Calculated properties

With HSE06 hybrid DFT, we obtain for MnBaSb$_{2}$ in No. 139 (+1.5% strain along the [110] axis, no transverse cell relaxation) a largest spin moment on one atom of 4.349 μB. When MnBaSb2 (I4/mmm) is measured, the ordered moment is 3.95 μB (for Mn, at 4 K, by neutron diffraction, on a single crystal).

With r2SCAN meta-GGA, we obtain for VTiO$_{3}$ in No. 161 a largest spin moment on one atom of 1.895 μB.

With DFT (PBE), we obtain for triclinic WCuO$_{4}$ a largest spin moment on one atom of 0.607 μB. Experimentally, it has an ordered moment of 0.67 μB (for Cu).

Calculations on Fe$_{4}$LiNa$_{3}$O$_{8}$ in No. 1 with r2SCAN meta-GGA yield a largest spin moment on one atom of 3.542 μB.

Calculations on Cr$_{2}$IrO$_{6}$ in No. 136 with PBE+U yield a largest spin moment on one atom of 2.820 μB.

Calculations on Ni$_{16}$Nb$_{6}$Ge$_{7}$ in No. 225 with DFT (PBE) yield a largest spin moment on one atom of 0.000 μB.

With DFT (PBEsol), we obtain for Sr4RuIrO8 in C2/m (-1% biaxial strain in the (010) plane) (remark: doubtful) a largest spin moment on one atom of 0.580 μB.

With r2SCAN meta-GGA, we obtain for V$_{4}$MnMgO$_{8}$ in No. 44 a largest spin moment on one atom of 4.420 μB.

Calculations on Ag$_{3}$V$_{4}$CaO$_{12}$ in No. 204 with r2SCAN meta-GGA yield a largest spin moment on one atom of 0.610 μB.

Calculations on Ga$_{2}$InV$_{3}$ in No. 57 with DFT (PBE) yield a largest spin moment on one atom of 1.110 μB.

Calculations on MnO in No. 166 with DFT (PBE) yield a largest spin moment on one atom of 4.043 μB. Measurements on MnO (R-3m) find an ordered moment of 4.7 μB (NaCl type, rhombohedrally distorted, for Mn).

With SCAN, we obtain for ZnMn$_{2}$CdTe$_{4}$ in No. 160 (under uniaxial strain of +1.6% in the [11-20] direction) a largest spin moment on one atom of 4.441 μB.